Simulation summary

When spinel Mg2SiO4 is calculated with LDA, the V/N is 9 Å³ per atom. Experimentally, it has a volume of 9.36 Å³/atom (diffraction). We ran PBE on BaTaO3 (Pm-3m) and found that its V/N is 14 Å³ per atom. When AlIn3N4 (Pm-3m) is calculated with PBE, the V/N is 12 Å³ per atom. When Co2Pt3Ni (C2/m) is calculated with PBEsol, the V/N is 13 Å³ per atom. When ZrS3 (P2_1/m) is calculated with PBE+D3(BJ) (remark: doubtful), the V/N is 20 Å³ per atom. We ran PBE+D3(BJ) on Mg4TeSSe2 (I-42m) and found that its V/N is 26 Å³ per atom. We ran PET-MAD-S 1.6 (machine-learned potential) on In3Ga2P3Sb2 (Cm) and found that its V/N is 27 Å³ per atom. When Hg3Zn3TeSe5 (P31m) is calculated with PBEsol, the V/N is 26 Å³ per atom. When rutile (TiO2) is calculated with MACE-MPA-0+D3(BJ) (machine-learned potential), the V/N is 10 Å³ per atom. Measurements on TiO2 (P42/mnm) find a volume of 10.41 Å³/atom (diffraction). When cubic perovskite BaNbO3 is calculated with SevenNet-l3i5 (machine-learned potential), the V/N is 14 Å³ per atom. When it is measured, the volume is 13.18 Å³/atom (diffraction). When K2AgCl3 (I4/mmm) is calculated with PBE, the V/N is 29 Å³ per atom. We ran PET-OMAD-S (machine-learned potential) on InGa2AlAs4 (Cm) and found that its V/N is 24 Å³ per atom. We ran PBEsol on AuP2I (Pmma) and found that its V/N is 23 Å³ per atom. We ran PBEsol on ScCu2InO4 (C2/m) and found that its V/N is 13 Å³ per atom. We ran PBEsol on BaSrZrTiO6 (I-4) and found that its V/N is 13 Å³ per atom. When BAl5N6 (P1) is calculated with PBE, the V/N is 10 Å³ per atom. We ran MACE-MPA-0 (machine-learned potential) on SrFe2As2 (I4/mmm) and found that its V/N is 18 Å³ per atom. Measurements on it find a volume of 19.04 Å³/atom (diffraction). When NiRu3Si8 (Pm-3m) is calculated with r²SCAN, the V/N is 14 Å³ per atom. When YTaSi2 (Pmc2_1) is calculated with PBEsol, the V/N is 17 Å³ per atom. When luzonite-type InGa3As4 is calculated with r2SCAN+D3(BJ)-ATM, the V/N is 24 Å³ per atom. When β-GaAlO3 is calculated with SevenNet-l3i5 (machine-learned potential), the V/N is 10 Å³ per atom. When Hf3Nb5C7N (Amm2) is calculated with PBE, the V/N is 12 Å³ per atom. When IrPtGe2 (Pmn2_1) is calculated with PET-MAD-S 1.6 (machine-learned potential), the V/N is 16 Å³ per atom. We ran r²SCAN on Al8N2As4SbP (Fmm2) and found that its V/N is 19 Å³ per atom.